First-principles data

crystal  space group  case  functional  remark  calculated energy band gap [eV]  experiment
K4AuCuAsP  Cm  at 1 GPa  HSE06  -  1.7  -
LiLa2FeO6  No. 148  (11-20)-plane biaxial strain: -1%  r2SCAN+rVV10  not the ground state  1.1  -
Li2ZnSiTe4  I-4  -  SCAN0  -  3.3  -
magnesium germanium nitride (MgGeN2)  No. 8  -  DD-r2SCANH  -  3.3  MgGeN2 (Pna21): band gap 4.28 eV (film, optical transmittance)
NbSn2S5Se  P3m1  -2.25% uniaxial strain along [11-20], other dimensions held  rev-vdW-DF2  -  0.0  -
ordered GaTe0.5S0.5  No. 156  P3m1 configuration, 33% heteroatomic pairs  MS-B86bl  doubtful: the gap is so narrow that the bands may be crossed or inverted  0.0  -
CrHf2NbN4  I-4m2  -  HSE06  -  0.0  -
Zr3NbMg2C2  P3m1  -  HSE06  -  0.0  -
CrPt5  No. 6  +2.4% strain applied along the [010] axis  r2SCAN  -  0.0  -
WSi  No. 129  -  HSE03  -  0.0  -
In3Ga4SbAs6  No. 8  (001)-plane biaxial strain: -1%  HSE06  -  0.3  -
NbW5Mo2  No. 123  -  HISS  -  0.0  -